formula, space group, system, method, remark, result, measured
YSn₃, Fm3̄m, -, PW91, without LO-TO splitting, highest phonon wavenumber at q = 0 (without LO–TO splitting) 98 cm^-1, -
HfSiC₂, P6₃mc, in the TiSiC₂ lattice, DFT-HSE06, -, calculated electronic band gap 1.64 eV, -
Sn5SSe4, R-3m, -0.5% biaxial strain in the (0001) plane, DFT-PBEsol, -, strain perpendicular to the (0001) plane 0.570 %, -
Mg₃Cd₃SeTe₅, P3m1, +1.2% isotropic strain within the (101̄0) plane, DFT-r2SCAN, -, electron effective mass 0.17 m_e, -
lanthanum dititanate pyrochlore, -, -, DFT-PBEsol, -, electron effective mass 0.89 m_e, -
ordered SnS₁.₅Se₀.₅, Cm, ordered Cm structure with 38% unlike-atom pairs, DFT (LDA), doubtful: it includes the strain energy of another functional's geometry, ΔHf -0.47 eV per atom, -
ordered Ge₁.₅Si₁.₅N₄, Imm2, -, PBE0@PBE, -, calculated electronic band gap 3.97 eV, -
AlB₄N₃P₂, Cm, -, DFT-PBEsol, -, unit-cell parameter a 10.30 angstrom; b 2.739 angstrom; c 7.473 angstrom; density 3.327 g/cm3; nearest-neighbor distance averaged over all atoms 1.665 angstrom; angle β between the conventional lattice vectors a and c 124.4 °, -
CoAgSi₂, Pmn2₁, -, MACE-MPA-0 (machine-learned potential), -, mean atomic volume 15.0 Å3/atom, -
BaMgF2Br2, Cm, -, DFT-PBE, -, ΔHf -2.80 eV per atom, -
β-SbO2, C2/c, -, SevenNet-0 (machine-learned potential), -, mean atomic volume 13.7 Å3/atom, volume 12.66 Å³/atom (diffraction)
SnGeSi₂O₈, C2, -, SevenNet-0 (machine-learned potential), without LO-TO splitting, highest phonon wavenumber at q = 0 (without LO–TO splitting) 1050 cm^-1, -
Al₂InGaO₆, R3, -, DFT-PBEsol, -, minimum optical phonon frequency ω_min at the Γ point (imaginary modes negative) 164.8 cm^-1; ε∞ (isotropic average) 3.952; n∞ (orientational average) 1.988; signed birefringence (nε − nω) -0.045, -
1T-HfS2, P-3m1, -, PBE+D3(BJ), without LO-TO splitting, highest phonon wavenumber at q = 0 (without LO–TO splitting) 333 cm^-1, "highest zone-centre phonon 337.4 cm⁻¹ (1T, single crystal, 300 K, Raman scattering)"
SrHfP₂, R3̄m, at a pressure of 1 GPa, DFT-PBEsol, -, unit-cell parameter a 3.835 angstrom; c 20.35 angstrom; density 6.304 g/cm3; nearest-neighbor distance averaged over all atoms 2.716 angstrom; shortest Hf nearest-neighbour distance 2.635 angstrom; maximum first-shell Hf–neighbour separation r_max 2.635 angstrom, -
W₂MoNbSe₈, P3m1, at a pressure of 4 GPa, rev-vdW-DF2, -, mean atomic volume 19.5 Å3/atom, -